DFT results

## HfZrV2N4 (space group P4/mmm)
MACE-MPA-0 (machine-learned potential) results
mean atomic volume: 11 A^3/atom

## Al₂PAs (space group P4̄m2, tetragonal), biaxial ε∥ = +1.5%, (001) plane
RPBE results
mean atomic volume: 23 A^3/atom

## B2 PdCu (space group Pm-3m)
PBEsol results
mean atomic volume: 13 A^3/atom
observed: volume 13.34 Å³/atom (diffraction)

## B1 YS
BLYP results
mean atomic volume: 22 A^3/atom
observed: volume 20.65 Å³/atom (diffraction)

## AlB2-type HfB₂ (space group P6/mmm, hexagonal), pressure: 2.5 GPa
PBEsol results
mean atomic volume: 10 A^3/atom
observed: HfB2 (P6/mmm) at ambient pressure: volume 9.90 Å³/atom (diffraction)

## RuO₂ (space group P4₂/mnm, tetragonal), uniaxially strained by +2.25% along [110]
r2SCAN results
mean atomic volume: 11 A^3/atom
observed: unstrained RuO2 (P42/mnm): volume 10.45 Å³/atom (diffraction)

## D022 NbAl₃, uniaxially strained by -2% along [110]
PET-MAD-S 1.6 (machine-learned potential) results
mean atomic volume: 16 A^3/atom

## cubic K₃Bi
PBE+D3 results
mean atomic volume: 41 A^3/atom
observed: K3Bi (P63/mmc): volume 45.17 Å³/atom (diffraction)

## Be3ZnSe4 (space group P-43m)
PBEsol results
mean atomic volume: 18 A^3/atom

## AuLi (space group P6₃/mmc, hexagonal)
r2SCAN results
mean atomic volume: 18 A^3/atom

## Be (space group P6₃/mmc, hexagonal), pressure: 5 GPa
r2SCAN results
mean atomic volume: 8 A^3/atom
observed: Be (P63/mmc) at ambient pressure: volume 8.11 Å³/atom (diffraction)

## NaCl-type ScSe
SevenNet-l3i5 (machine-learned potential) results
mean atomic volume: 21 A^3/atom
observed: volume 20.09 Å³/atom (diffraction)

## smithsonite (ZnCO3) (space group R-3c), at 5 GPa
PBEsol results
mean atomic volume: 9 A^3/atom
observed: ZnCO3 (R-3c) at ambient pressure: volume 9.39 Å³/atom (diffraction)

## BaV₂H₂ (space group P3̄m1, trigonal)
PBE results
mean atomic volume: 17 A^3/atom

## AuCuSn₂ (space group P3̄m1, trigonal)
r2SCAN results
mean atomic volume: 21 A^3/atom

## α-cristobalite SiO₂ (space group P4₁2₁2, tetragonal)
rigid-ion Morse (force field) results
mean atomic volume: 13 A^3/atom
observed: volume 14.11 Å³/atom (10 K, diffraction)

## Ti (space group Fm3̄m, cubic)
optB86b-vdW results
mean atomic volume: 17 A^3/atom
observed: Ti (P63/mmc): volume 17.66 Å³/atom (diffraction)

## SrAlSiH (space group P3m1), -1.5% biaxial strain in the (0001) plane
PBEsol+D3(BJ) results
mean atomic volume: 17 A^3/atom

## SrMg₂As₂ (space group P3̄m1, trigonal)
PET-OMat-S (machine-learned potential) results
mean atomic volume: 26 A^3/atom

## TaTiMo₂ (space group Fm3̄m, cubic)
EAM (force field) results
mean atomic volume: 17 A^3/atom

## ScAgSe2 (space group P-3m1)
AM05 results
mean atomic volume: 21 A^3/atom

## ilmenite CdSnO3 (space group R-3)
PET-OMat-S (machine-learned potential) results
mean atomic volume: 14 A^3/atom

## L12 YPt₃, biaxial ε∥ = +1%, (001) plane
r2SCAN results
mean atomic volume: 17 A^3/atom
observed: unstrained YPt3 (Pm-3m): volume 16.84 Å³/atom (diffraction)

## antifluorite Rb₂Te (space group Fm3̄m, cubic), uniaxially strained by -3% along [001]
PET-OMAD-S (machine-learned potential) results
mean atomic volume: 49 A^3/atom